First-principles data

| compound | space group | system | theory | cell volume per atom [A^3/atom] | experimental value |
|---|---|---|---|---|---|
| PtHg2Zn3 | P4/mmm | - | HSE06 | 17.5 | - |
| Sc2Ru3In | Cmmm | - | HSE06 | 16.2 | - |
| TiMo$_{3}$Si$_{2}$C$_{6}$ | P3m1, No. 156 | +1.5% [0001] uniaxial strain | r2SCAN-L | 12.1 | - |
| BaMgIn2 | Fm-3m | - | LDA | 27.6 | - |
| AgTaPt$_{2}$ | Pmm2, No. 25 | - | EAM (force field) | 16.5 | - |
| Cu2AlS3 | Cm | - | r²SCAN | 18.1 | - |
| Mg2Sc2Ni | I4/mmm | +1% biaxial strain in the (001) plane | MACE-MPA-0 (machine-learned potential) | 20.6 | - |
| ZrPtS$_{2}$Se$_{2}$ | Pm, No. 6 | - | optB88-vdW | 22.3 | - |
| MgGeN$_{2}$ | R$\bar{3}$m, No. 166 | - | SOGGA | 13.6 | - |
| L12 TaAl$_{3}$ | - | - | r²SCAN | 15.7 | TaAl3 (I4/mmm): volume = 15.75 Å³/atom (293 K, diffraction) |
| RbPBr$_{6}$ | C2/m, No. 12 | (001)-plane biaxial strain: +3% | r²SCAN | 36.3 | - |
| 1T-HfSe$_{2}$ | P$\bar{3}$m1, No. 164 | +1% [0001] uniaxial strain | r2SCAN+D3(BJ) | 25.3 | - |
| SrPbP | P4/nmm, No. 129 | at 1.5 gigapascals | r²SCAN | 29.2 | - |
| Li$_{2}$TiCrS$_{4}$ | P2/m, No. 10 | - | PBEsol | 15.1 | - |
| Sc$_{6}$NiRu$_{2}$Ir$_{3}$ | C2/m, No. 12 | - | r2SCAN+rVV10 | 16.1 | - |
| CdZn3Se2Te2 | Pm | -3.6% biaxial strain in the (010) plane | r²SCAN | 26.0 | - |